Formula & Symmetry & System & Functional & Remark & Result & measured \\
\hline
zincblende aluminum nitride & - & - & DFT-HSE06 & - & calculated electronic band gap 4.59 eV & band gap 5.34 eV (zinc blende, indirect) \\
TiS2 & P63/mmc & at 4 GPa & DFT (LDA) & doubtful: it includes the strain energy of another functional's geometry & enthalpy difference with respect to the P42/nmc structure -155.8 meV per atom & - \\
orthorhombic CoFe & Cmmm & -0.5% [001] uniaxial strain & DFT-PBEsol & doubtful & net magnetic moment μ 2.13 Bohr magnetons per atom & unstrained CoFe (CuZn type, Pm-3m): saturation moment per atom 2.35 μB (0 K, ordered state) \\
rhombohedral ordered Al$_{0.5}$Ga$_{1.5}$O$_3$ & R3 & -1.6% equibiaxial strain in (10-10) & PET-OMAD-S (machine-learned potential) & - & energy relative to the unstrained structure 5.914 meV per atom; mean biaxial stress (tension positive) -6.370 GPa & - \\
hexagonal PtSTe & P-6m2 & - & r2SCAN+rVV10 & - & calculated electronic band gap 0.00 eV & - \\
TiAl3-type VPd$_3$ & - & - & PW91 & - & electronic DOS in a window of about ±0.2 eV centered on the Fermi energy 0.816 states/eV per atom; mean carrier speed at the Fermi energy 2.977 10⁵ m/s; spin polarisation in the vicinity of the Fermi level 29.21 %; maximum atom-resolved spin moment 0.505 μB & - \\
orthorhombic Ta$_2$O$_5$ (tantalum pentoxide) & Pmmn & biaxially strained by +2% in the (100) plane, cell otherwise fixed & DFT-PBEsol & - & nearest-neighbor distance averaged over all atoms 1.913 Å; minimum first-shell distance around Ta 1.864 Å; distance from Ta to its farthest first-shell neighbor 2.241 Å & - \\
cubic Tl$_2$TeCl$_6$ & Fm-3m & +1% [001] uniaxial strain & DFT-PBEsol & - & average electron effective mass 0.43 m₀ & - \\
hexagonal Ti$_2$SiC & P-6m2 & - & DFT-PBEsol & - & volume per atom 12.9 Å³/atom & - \\
trigonal LiAlS$_2$ (lithium aluminum disulfide) & P3m1 & - & DFT-PBEsol & - & arithmetic mean of the Voigt and Reuss shear moduli 17.36 GPa; modulus of elasticity (Hill average) 45.96 GPa; elastic stiffness constant C$_{11}$ 84.81 GPa; elastic stiffness constant C$_{12}$ 40.68 GPa; elastic stiffness constant C$_{13}$ 23.51 GPa & - \\
orthorhombic MgZnGeO$_4$ & I2$_1$2$_1$2$_1$ & - & rigid-ion Morse (force field) & without LO-TO splitting & highest-frequency Γ mode without LO–TO splitting 878 cm-1 & - \\
hcp cobalt & P6$_3$/mmc & biaxially strained by +2% in the (0001) plane, cell otherwise fixed & DFT-PBE & - & calculated electronic band gap 0.00 eV & unstrained Co (P63/mmc): band gap 0 eV (a metal, no gap) \\
monoclinic PbS$_2$O$_5$ & P2$_1$/c & +3% equibiaxial strain in (001) & HSE06@PBE & - & calculated direct band gap 5.003 eV & - \\
orthorhombic Sr$_2$SnS$_4$ & Ama2 & -2% [100] uniaxial strain & DFT-PBEsol & - & energy relative to the unstrained structure 1.366 meV per atom; uniaxial tensile stress (negative in compression) -0.798 GPa & - \\
tetragonal Cs$_2$CaSnBr$_6$ & P4/mmm & under 2 GPa & HSE06@PBE & - & calculated electronic band gap 1.39 eV & - \\
1T-platinum disulfide & - & biaxially strained by -3.6% in the (0001) plane, cell otherwise fixed & rev-vdW-DF2 & without LO-TO splitting & highest-frequency Γ mode without LO–TO splitting 345 cm-1 & PtS2 (P-3m1): highest zone-centre phonon 343 cm⁻¹ (film, Raman) \\
ZrSn2Si3O12 & P1 & - & SevenNet-l3i5+D3(BJ) (machine-learned potential) & - & volume per atom 14.7 Å³/atom & - \\
monoclinic ordered In$_{0.875}$Al$_{0.125}$Sb$_{0.875}$As$_{0.125}$ & Pm & - & DFT-PBEsol & - & formation enthalpy -0.08 eV atom⁻¹ & - \\
GeSiO4 & Cmmm & +1.5% biaxial strain in the (001) plane & HSE06@PBE & - & calculated direct band gap 4.845 eV & - \\
monoclinic ordered Ga$_{0.5}$Al$_{0.5}$Sb & Cm & - & r2SCAN+D3(BJ) & - & average electron effective mass 0.11 m₀ & - \\
orthorhombic Cu$_2$WS$_2$Se$_2$ & Fmm2 & under 2 GPa & GW (G0W0 from PBEsol) & - & calculated direct band gap 1.957 eV & - \\
tetragonal ScHf$_2$TaO$_8$ & I-4 & - & DFT-PBEsol & - & lowest optical-branch frequency at the BZ center (negative for an imaginary mode) 74.10 cm-1; mean clamped-ion dielectric constant 5.359; directionally averaged long-wavelength refractive index 2.315; optical anisotropy Δn (n$_e$ − n$_o$) -0.111 & - \\
SrCaZrTiO6 & I-4 & - & r2SCANh & - & calculated electronic band gap 4.27 eV & - \\
trigonal Al$_2$Cu & P-3m1 & biaxially strained by +2% in the (0001) plane, cell otherwise fixed & DFT-PBE & - & calculated electronic band gap 0.00 eV & unstrained Al2Cu (Al2Cu type, I4/mcm): band gap 0 eV (a metal, no gap) \\
hexagonal BP (boron phosphide) & P-6m2 & initialized in the P-6m2 phase & PBE+D3(BJ) & - & volume per atom 15.4 Å³/atom & BP (F-43m): volume 11.68 Å³/atom (diffraction) \\
monoclinic Au$_{10}$CdSn & C2 & +1.5% equibiaxial strain in (001) & DFT-PBE & - & electronic DOS in a window of about ±0.4 eV centered on the Fermi energy 0.289 states/eV per atom; energy relative to the unstrained structure 3.162 meV per atom; mean biaxial stress (tension positive) 1.970 GPa & - \\
Sb$_2$S$_3$ (antimony trisulfide) & - & ultrathin sheet, ε$_{biax}$ = +0.5% in plane & DFT-HSE06 & - & VBM depth below vacuum 6.13 eV & - \\
trigonal GeTiCSn & P3m1 & - & DFT-r2SCAN & - & formation enthalpy 0.47 eV atom⁻¹ & - \\
CuF$_2$ (copper(II) fluoride) & - & ultrathin sheet, cell parameters taken from AgF$_2$ & DFT (LDA) & - & WF 7.61 eV & - \\
SrBaZr2O6 & P4/mmm & +4.5% shear strain between [001] and [100] & rigid-ion Morse (force field) & - & energy relative to the unstrained structure 6.987 meV per atom; shear component of the stress tensor 3.423 GPa & - \\
HgCaSTe & P4/mmm & at 1.5 GPa & DFT-PBE & - & cell length a 4.078 Å; unit-cell edge length c 6.395 Å; calculated density 6.250 g/cm³; nearest-neighbor distance averaged over all atoms 2.884 Å; average Ca-site bond length (6 nearest neighbors) 2.988 Å & - \\
rhombohedral BiScO$_3$ (bismuth scandate) & R3m & under 5 GPa & DFT-r2SCAN & - & ε(0) 16.6 & - \\